W3SnSe3Te5 in Pm by r2SCAN+rVV10 → density of states within about 0.4 eV of the Fermi level 0.371 states/eV per atom
tantalum niobium nitride Ta2NbN3 in Pmm2, uniaxially strained by +2% along [010] by GGA-PBE → density of states within about 0.4 eV of the Fermi level 0.117 states/eV per atom
aluminum hafnium zirconium carbide Al4HfZrC5 in R3m by GGA-PBEsol → density of states within about 0.4 eV of the Fermi level 0.157 states/eV per atom
tungsten molybdenum telluride WMo3Te8 in Pm, biaxially strained by +1.5% in the (001) plane by rev-vdW-DF2 → density of states within about 0.4 eV of the Fermi level 0.360 states/eV per atom
tungsten molybdenum nitride W6MoN7 in P-6m2, under biaxial strain of +3% in the (11-20) plane, other dimensions fixed by GGA-PBEsol → density of states within about 0.4 eV of the Fermi level 0.559 states/eV per atom, mean in-plane stress, positive in tension 24.36 GPa
vanadium niobium tantalum oxide VNb2TaO8 in Cmm2, biaxially strained by -1% in the (001) plane by r2SCAN meta-GGA → density of states within about 0.4 eV of the Fermi level 0.307 states/eV per atom, spin polarisation near the Fermi level 73.87 %, largest spin moment on one atom 2.299 μB, energy relative to the unstrained cell 2.664 meV/atom, mean in-plane stress, positive in tension -3.492 GPa
MnZnSeTe in R-3m, nonmagnetic calculation by GGA-PBEsol → density of states within about 0.4 eV of the Fermi level 1.320 states/eV per atom, energy relative to the ferromagnetic start 1271 meV per Mn atom
intermetallic Au5CuSn6 in P-3m1 by GGA-PBE → density of states within about 0.4 eV of the Fermi level 0.353 states/eV per atom
Hf4Ti4CN7 in Amm2, external pressure of 10 GPa by GGA-PBEsol → density of states within about 0.4 eV of the Fermi level 0.318 states/eV per atom
tungsten tin rhenium sulfide W2SnReS8 in P3m1 by PBE+D3(BJ) → density of states within about 0.4 eV of the Fermi level 0.253 states/eV per atom
Ta5MoC6 in C2/m, +1.8% shear strain between [010] and [001] by GGA-PBEsol → density of states within about 0.4 eV of the Fermi level 0.345 states/eV per atom, energy relative to the unstrained cell 2.468 meV/atom, shear stress 4.029 GPa
NbSiC2 in P3m1, ordered P3m1 structure with 38% unlike-atom pairs by r2SCAN meta-GGA → density of states within about 0.4 eV of the Fermi level 0.366 states/eV per atom
Nb2CN in P4/mmm by DFT-LDA → density of states within about 0.4 eV of the Fermi level 0.412 states/eV per atom
SnGeSb4Te8 in C2/m, biaxially strained by -0.8% in the (100) plane by GGA-PBE → density of states within about 0.4 eV of the Fermi level 0.433 states/eV per atom, energy relative to the unstrained cell 0.750 meV/atom, mean in-plane stress, positive in tension -0.455 GPa
iron monoselenide in Cmme, biaxially strained by +1.2% in the (001) plane by DFT-LDA → density of states within about 0.4 eV of the Fermi level 0.603 states/eV per atom, largest spin moment on one atom 1.721 μB, energy relative to the unstrained cell 1.740 meV/atom, mean in-plane stress, positive in tension 1.317 GPa
tin carbide Sn6C5 in C2/m, +6.75% [010]/[001] shear strain by revPBE → density of states within about 0.4 eV of the Fermi level 0.288 states/eV per atom
SnO2 in Pbcn, on the lattice of PbO2 by GGA-PBEsol → density of states within about 0.4 eV of the Fermi level 0.434 states/eV per atom, shear modulus (Hill average) 64.11 GPa, Young's modulus (Hill average) 153.2 GPa, Poisson's ratio (Hill average) 0.195, longitudinal speed of sound in a polycrystal 5.276 km/s, transverse speed of sound in a polycrystal 3.249 km/s [expt.: unstrained SnO2 (P42/mnm): shear modulus 101.7 GPa, Young's modulus 263 GPa (298 K), Poisson's ratio 0.29 (single crystal, Voigt-Reuss-Hill average of ultrasonic elastic constants), longitudinal speed of sound 7.05 km/s; unstrained SnO2 (rutile, P42/mnm): transverse speed of sound 3.84 km/s]
ThCr2Si2-type Co2LaP2, nonmagnetic calculation by GGA-PBEsol → density of states within about 0.4 eV of the Fermi level 0.801 states/eV per atom, energy relative to the ferromagnetic start 4.26 meV per Co atom
vanadium(III) nitride in P63mc, cell parameters taken from MoN by GGA-PBE → density of states within about 0.4 eV of the Fermi level 0.583 states/eV per atom
platinum palladium nickel silicide Pt3Pd4NiSi8 in Pm, uniaxially strained by -1.5% along [100] by DFT-LDA → density of states within about 0.4 eV of the Fermi level 0.261 states/eV per atom, energy relative to the unstrained cell 1.921 meV/atom, uniaxial stress, positive in tension -2.931 GPa
Sn2Si4C3Ge3 in Cm, biaxially strained by -2.4% in the (010) plane by r2SCAN meta-GGA → density of states within about 0.4 eV of the Fermi level 0.087 states/eV per atom, energy relative to the unstrained cell 16.69 meV/atom, mean in-plane stress, positive in tension -6.713 GPa
one-dimensional long-period superstructure Cu3Pd in P4/mmm, external pressure of 3 GPa by WC → density of states within about 0.4 eV of the Fermi level 0.301 states/eV per atom
tungsten molybdenum sulfide WMoS4 in Pm by rev-vdW-DF2 → density of states within about 0.4 eV of the Fermi level 0.311 states/eV per atom
Mo3Si3C5 in Cm by GGA-PBEsol → density of states within about 0.4 eV of the Fermi level 0.318 states/eV per atom
Pt3NbS6Se2 in P2/m, biaxially strained by -3% in the (100) plane by GFN1-xTB (tight binding) → density of states within about 0.4 eV of the Fermi level 0.664 states/eV per atom, energy relative to the unstrained cell 1.187 meV/atom, mean in-plane stress, positive in tension -0.262 GPa
tantalum platinum sulfide TaPt4S10 in C2/m, biaxially strained by -1% in the (100) plane by vdW-DF-cx (remark: doubtful) → density of states within about 0.4 eV of the Fermi level 0.264 states/eV per atom
hafnium niobium oxide Hf3NbO8 in I-42m by WC (remark: doubtful) → density of states within about 0.4 eV of the Fermi level 0.339 states/eV per atom
Hf3Ti5N8 in P2/m, +3% biaxial strain in the (001) plane by DFT-LDA → density of states within about 0.4 eV of the Fermi level 0.415 states/eV per atom
AlTi6SiC4 in P-6m2 by WC → density of states within about 0.4 eV of the Fermi level 0.317 states/eV per atom
HgTlPt2Mg2Si2 in P3m1 by GGA-PBE → density of states within about 0.4 eV of the Fermi level 0.342 states/eV per atom
germanium in I4/mmm, initial space group I4/mmm by RPBE → density of states within about 0.4 eV of the Fermi level 0.448 states/eV per atom
W2S3Se in P-6m2, on the lattice of Zr2S3Se by rev-vdW-DF2 → density of states within about 0.4 eV of the Fermi level 0.171 states/eV per atom